Computed values

[r2SCAN+U] SrNi2(AsO4)2 (space group I41cd): volume = 12 Å³/atom
[r2SCAN] trigonal K₂TeO₃ (space group P-3, #147): volume = 20 Å³/atom; vs observed: volume = 20.11 Å³/atom (diffraction)